DFT results

Calculations on trigonal ZnO (P3m1) with PBEsol yield a volume of 11.8 Å³/atom. Experimentally, ZnO (P63mc) has a volume of 11.90 Å³/atom (298 K, diffraction).